LiCa3RuO6 (space group R-3c, no. 167) was studied in r2SCAN, where its ρ_calc equals 4.11 g/cm³, its E_hull (compound itself excluded from the hull) equals -31 meV/atom and its cohesion energy equals 5.35 eV/atom.
Within r2SCAN, a (100) slab of BiZn6InSn4O6 (space group Cm, no. 8) (remark: on the second side of (100), next to Sn) is found to have a r2SCAN activation energy for H2O dissociation from the gas phase of 0.99 eV, an energy barrier for H2O dissociation from the molecularly adsorbed state (r²SCAN) of 1.15 eV, an E_TS(H2O dissociation, r²SCAN) of 0.99 eV and a r2SCAN final-state (FS) energy of H2O split into neighbouring adsorbates of 0.61 eV.
As measured, Y2O3 (Ia-3) has a volume of 14.89 Å³/atom (diffraction). monoclinic yttria (space group C2/m, no. 12) was studied in r²SCAN+rVV10, where its average volume per atom equals 13.6 A^3/atom.
In2SiO4F2 (space group Pnma) was studied in r2SCAN, where its magnetization M equals 0.00 μ_B/atom.